| Compound | Symmetry | observed | Theory | Remark | Volume [Å³/atom] |
|---|---|---|---|---|---|
| NbVO4 | No. 51 | - | r2SCAN | - | 17.9 |
| HfZrPdS6 | P1 | - | PBEsol | - | 20.1 |
| CoC4N6 | No. 136 | CoC4N6 (Pnnm): volume = 14.16 Å³/atom (123 K, diffraction) | rev-vdW-DF2 | doubtful | 13.9 |
| Sn2S3 | No. 11 | Sn2S3 (Pnma): volume = 23.34 Å³/atom (diffraction) | r²SCAN+rVV10 | - | 24.2 |
| anatase TiO2 | - | volume = 11.17 Å³/atom (diffraction) | LDA | - | 11.0 |
| B4As3P | No. 215 | - | WC | - | 13.1 |
| CoFeN2 | No. 115 | - | TM | - | 9.3 |
| Sr2Pd3 | Cmce | - | MACE-MPA-0 (machine-learned potential) | - | 24.3 |
| Hf8C2N3 | No. 12 | - | r2SCAN | - | 14.6 |
| IrHf2Si2 | No. 71 | - | PBEsol | - | 16.0 |
| CaYLi2Pb2 | C2/m | - | PBEsol | - | 24.3 |
| Lu4Sc2IrO12 | P1 | - | r2SCAN | - | 12.3 |
| AuVTi2 | No. 40 | - | PET-OMAD-S (machine-learned potential) | - | 15.2 |
| rutile RuO2 | - | volume = 10.45 Å³/atom (diffraction) | vdW-DF3-opt2 | - | 10.5 |
| NiK2F6 | No. 225 | - | r2SCAN | - | 14.4 |
| Ag2AlGaSSe3 | P1 | - | HSE06 | - | 24.0 |
| Pd8Mo | No. 139 | - | r2SCAN | - | 14.9 |
| MoTiHf4Si4 | No. 83 | - | PBEsol | - | 16.5 |
| SrEuAg2Cu2Ge4 | C222 | - | PBEsol | - | 19.0 |
| Ta2AuAl | I4/mmm | - | PBEsol | - | 16.5 |
| CaIn2Te2S2 | C2 | - | PET-MAD-S 1.6+D3(BJ) (machine-learned potential) | - | 28.9 |
| Pb3MgZnSn3S8 | Cm | - | PET-MAD-S 1.6 (machine-learned potential) | - | 23.8 |
| Bi2O2Se | C2/c | Bi2O2Se (I4/mmm): volume = 18.49 Å³/atom (diffraction) | SevenNet-l3i5+D3(BJ) (machine-learned potential) | - | 19.0 |
| Cd2Zn4S3Se3 | Cm | - | PET-MAD-S 1.6 (machine-learned potential) | - | 23.0 |